Ir2Zr2GeTe (space group P-4m2) by DFT-PBEsol => shear modulus 68 GPa, Young's modulus 179 GPa
delafossite AgScO2 (space group R-3m) by DFT-r2SCAN => electronic permittivity by r2SCAN 5.38
BiIrSe2 (space group R-3m) by r2SCAN+rVV10 => bulk modulus 83 GPa
AgBa (space group P63/mmc) by r2SCAN+rVV10 => density 4.98 g/cm³, cohesive energy 2.90 eV/atom [expt.: AgBa (FeB type, Pnma): density 5.68 g/cm³ (X-ray diffraction)]
Mg4NiO5 (space group I4/mmm) by r2SCAN+U => magnetic moment 0.00 μB/atom
titanium(IV) oxide (space group Pbcn) by r2SCANh => calculated least direct gap 3.60 eV, density 4.33 g/cm³, energy above competing phases 17 meV/atom [expt.: TiO2 (anatase, I41/amd): smallest direct gap 3.5 eV; TiO2 (rutile, P42/mnm): density 4.25 g/cm³ (synthetic)]
RuTcY (001) (space group Imma) by DFT-r2SCAN => surface energy 2.04 J/m2
sodium fluoride (space group P63/mmc), temperature: 300 by Boltzmann equation in r2SCAN => mean lattice thermal conductivity at 300 K by the Boltzmann equation in r2SCAN 8.81 W/(m K), lattice thermal conductivity in its worst direction at 300 K by the Boltzmann equation in r2SCAN 8.19 W/(m K), ratio of the best direction's lattice thermal conductivity to the worst's at 300 K by the Boltzmann equation in r2SCAN 1.11, mean width of the phonons, as a share of their frequency, at 300 K by the Boltzmann equation in r2SCAN 3.09 %, share of the lattice thermal conductivity that is tunnelling between modes at 300 K by the Boltzmann equation in r2SCAN 3.99 % [expt.: NaF (Fm-3m): thermal conductivity 18.4 W/(m K) (300 K)]
HgMgSi2As4 (100) (space group I-4) by DFT-r2SCAN => surface energy 0.82 J/m2
Ce2O2Se (space group Pnnm) by Boltzmann equation in r2SCAN (remark: without scattering by spins) => ratio of the best direction's lattice thermal conductivity to the worst's at 300 K by the Boltzmann equation in r2SCAN 3.76, lattice thermal conductivity in its worst direction at 300 K by the Boltzmann equation in r2SCAN 1.86 W/(m K), mean lattice thermal conductivity in r2SCAN at 300 K 5.1 W/(m K)
AgCuLi4Sb2 (space group I-42d) by r2SCAN+rVV10 => formation energy -0.48 eV/atom
As2Te2S (space group R-3m), (0001) surface by r2SCAN+rVV10 => surface energy 0.17 J/m2